DFT results

InGa$_{2}$N$_{2}$As (P3m1), (11-20) facet, 3.6 Å thick layer / optB88-vdW (remark: doubtful: it includes the strain energy of another functional's geometry) / E$_{surf}$ 0.64 J m-2
PdSnF$_{6}$ (R-3) / r2SCAN / average DOS within approximately ±0.4 eV of the Fermi level 0.612 states/eV per atom
zircon-type YVO$_{4}$, substitutional Na impurity at the Y site ($\mathrm{Na_{Y}}$), substitution level 1/6 / HSE06 / calculated widest gap in the density of states around E$_{F}$ 3.401 eV / calculated energy separation between the highest filled and lowest empty states 0.349 eV / total magnetic moment per cell 2 μB / largest atomic spin magnetic moment 0.435 μB [experimental value: undoped YVO4 (I41/amd): band gap = 3.8 eV]
SrHfO$_{3}$ (R-3), neutral Sr-site vacancy (VSr), supercell of 30 atoms / WC / total magnetic moment per cell 2 μB / largest atomic spin magnetic moment 0.283 μB
Au3Ag2In2 (P-1) / PBEsol (remark: doubtful: it relaxed to a cell whose proportions differ from the given one's by over 8%; without LO-TO splitting) / highest optical phonon frequency at Γ 143 cm^-1
Ge4Si (I41/amd), (001) surface, 14.0 Å film, hydrogen-capped / HISS / calculated band gap E$_{g}$ 1.83 eV [experimental value: bulk Ge0.8Si0.2 (diamond, random alloy, Fd-3m): band gap = 0.85 eV (300 K)]
La$_{3}$GeS$_{2}$ (Immm), (001) facet, 18.8 Å thick layer / HSE06 / electron work function 2.04 eV
MgCdZnTe$_{3}$ (Imm2), (010) facet, 8.9 Å thick layer / HISS (remark: doubtful: it includes the strain energy of another functional's geometry) / E$_{surf}$ 0.31 J m-2
AgHgPS4 (Pc), neutral P-on-Hg antisite, 28-atom cell / PBE0 (remark: doubtful) / calculated widest gap in the density of states around E$_{F}$ 1.783 eV [experimental value: undoped AgHgPS4 (Pc): band gap = 2.63 eV (optical band gap)]
Mg$_{12}$In$_{3}$Ga (P4/mmm), neutral In on the Mg site (InMg) (site 3 of 5), supercell of 32 atoms / r2SCAN / average outward displacement of the defect's nearest neighbors 0.004 angstrom / largest displacement magnitude among host-lattice atoms 0.014 angstrom
TaCrAlC (P6$_{3}$mc), (10-10) facet, 5.1 Å thick layer / r2SCAN / average DOS within approximately ±0.2 eV of the Fermi level 0.438 states/eV per atom
W$_{3}$PN$_{2}$ (P-62c) / r2SCAN / average DOS within approximately ±0.4 eV of the Fermi level 0.477 states/eV per atom
NaSnF$_{2}$Cl (P2$_{1}$/m), neutral Cl-site vacancy (VCl), supercell of 30 atoms / PBEsol / total magnetic moment per cell 1 μB / largest atomic spin magnetic moment 0.100 μB
Ba2AuGa3Al4 (P-4m2) / rMS-RPBEl / average DOS within approximately ±0.4 eV of the Fermi level 0.342 states/eV per atom
La2MnCo3As4 (P-4m2), P substituting for As (site 2 of 3), 1 in 16 / r2SCAN (remark: not the ground state; doubtful: the cells may differ in a second way, such as a distortion that only some of them made, so their differences needn't come from the stated change) / substitution energy E$_{sub}$ -0.70 eV
Ti4VC2N3 (R3m), As substituting for N (site 3 of 3), 1 in 12 / r2SCAN / average DOS within approximately ±0.4 eV of the Fermi level 0.368 states/eV per atom
BaSrCrO$_{4}$ (P2$_{1}$/m), (010) facet, 5.8 Å thick layer / r2SCAN+rVV10 (remark: doubtful: it includes the strain energy of another functional's geometry) / E$_{surf}$ 0.68 J m-2
GeBi$_{4}$STe$_{6}$ (P-3m1), substitutional Se impurity at the Te site (SeTe) (site 3 of 3), substitution level 1/18 / vdW-DF-cx / calculated widest gap in the density of states around E$_{F}$ 0.422 eV / calculated energy separation between the highest filled and lowest empty states 0.422 eV
HfPdNiAl (P-6m2) / PBEsol / average DOS within approximately ±0.2 eV of the Fermi level 0.597 states/eV per atom / shear modulus (VRH average) 63.43 GPa / Hill Young's modulus E$_{H}$ 169.0 GPa / C$_{11}$ 255.6 GPa / C$_{12}$ 134.0 GPa / C$_{13}$ 115.1 GPa
Hf$_{2}$TiSnS$_{8}$ (C2/m) / r2SCAN+D3(BJ) (remark: doubtful) / electron band mass 0.62 m₀
MgSc$_{2}$MnO$_{6}$ (R-3), substitutional Cu impurity at the Mg site (CuMg), substitution level 1/4 / HSE06 / calculated energy separation between the highest filled and lowest empty states 2.607 eV / total magnetic moment per cell 13 μB / largest atomic spin magnetic moment 2.949 μB
Pd$_{3}$Ag$_{2}$Al (C2/m), neutral Pd-site vacancy (VPd) (13-fold site), supercell of 36 atoms / TM / average DOS within approximately ±0.4 eV of the Fermi level 0.282 states/eV per atom
AgAl (Fd-3m), In substituting for Al, 1 in 16 / r2SCAN / average DOS within approximately ±0.4 eV of the Fermi level 0.326 states/eV per atom
TaZn$_{2}$Al$_{5}$ (C2/m), substitutional Ni impurity at the Zn site (NiZn), with 25% nickel / MGGAC / average DOS within approximately ±0.4 eV of the Fermi level 0.319 states/eV per atom